DFT results

Crystal, Space group, Case, Functional, Remark, Computed band-gap energy [eV], experiment
YCuSnS3, Ama2, -, r²SCANh+SOC, -, 2.05, -
stannite-type Cu2ZnSnS4, -, -, HSE06, -, 1.26, -
SrO2, Immm, +2% [100] uniaxial strain, MGGAC, -, 3.12, -
YAuZnAl2, I4mm, at the lattice parameters of YCuZnAl2, LDA, -, 0.00, -
ordered Ga0.375Al0.625N, P3m1, -, GLLB-SC, -, 4.81, -
Ba2BiNbO6, C2/m, "+1.6% strain along [001], no Poisson relaxation", GW (G₀W₀@r²SCAN), -, 2.98, "Ba2BiNbO6 (double perovskite, R-3): band gap 2.8 eV (film, 300 K, UV-vis-NIR absorption)"
ordered Si0.5Ge0.5, P-6m2, "(0001) plane strained biaxially by +1%, remaining dimensions unchanged", PBE0-1/3, -, 2.05, "Si0.5Ge0.5 (alloy, amorphous): optical gap 1.45 eV (film, hydrogenated a-Si,Ge:H, about 50 at.% Ge, glow discharge, Tauc plot)"
Cu2SnTe3, Imm2, "+1.6% biaxial strain in the (001) plane, other dimensions held", HSE12s, doubtful, 0.33, -
WV3C4, Pmm2, on the lattice of WMo3C4, HSE06, -, 0.00, -
W4C3, Cmmm, -, r2SCAN, -, 0.00, -
GeBiSe3, R-3, -, HSE12s, -, 0.92, -
CaCu4In, F-43m, -0.75% uniaxial strain along [001], HSE06, -, 0.00, -